At the PET-OMat-S+D3(BJ) (machine-learned potential) level, tetragonal KMgP (space group P4/nmm) (-4.5% biaxial strain in the (110) plane) shows an average volume per atom of 22.3 Å^3/atom. At the DFT-PBE level, orthorhombic SiGe (space group Fmmm) shows an average volume per atom of 23.2 Å^3/atom. According to DFT-PBE, Ni4GeSi3 (space group R3) (+0.5% biaxial strain in the (0001) plane) has an average volume per atom of 12.0 Å^3/atom. According to MACE-MPA-0 (machine-learned potential), Li3Ga (space group Fm-3m) (-1% uniaxial strain along [111]) has an average volume per atom of 16.1 Å^3/atom. According to DFT-PBEsol, K2SbNbO6 (space group P4/mmm) (at 15 GPa) has an average volume per atom of 11.7 Å^3/atom. At the MACE-MPA-0 (machine-learned potential) level, hexagonal KCo2Zn9 (space group P6/mmm) (at 6 GPa) shows an average volume per atom of 15.0 Å^3/atom. At the DFT-PBEsol level, monoclinic W4MoC5 (space group Cm) (-2% uniaxial strain along [010]) shows an average volume per atom of 10.1 Å^3/atom. At the PBE+D3(BJ) level, alpha-Ga4GeO8 shows an average volume per atom of 11.1 Å^3/atom. In experiments on it, the volume is 10.84 Å³/atom (diffraction). At the PET-MAD-S 1.6 (machine-learned potential) level, trigonal NbMoN2 (space group P3m1) (at 12 GPa) shows an average volume per atom of 11.9 Å^3/atom. At the AM05 level, tetragonal SrCaCu2O4 (space group P4/mmm) (-2% biaxial strain in the (110) plane) shows an average volume per atom of 12.0 Å^3/atom. At the DFT-PBEsol level, full-Heusler CrCo2Al (+1% biaxial strain in the (111) plane) shows an average volume per atom of 11.4 Å^3/atom. According to SevenNet-l3i5 (machine-learned potential), PbRuO3Te (space group Amm2) has an average volume per atom of 19.4 Å^3/atom.